MnCo$_{2}$InN [P4/mmm, no. 123] by GGA-PBEsol → average volume per atom 11.2 Å³ per atom
kyanite (Al$_{2}$SiO$_{5}$) by PET-OMAD-S (machine-learned potential) → average volume per atom 9.3 Å³ per atom [lab value: volume = 9.17 Å³/atom (diffraction)]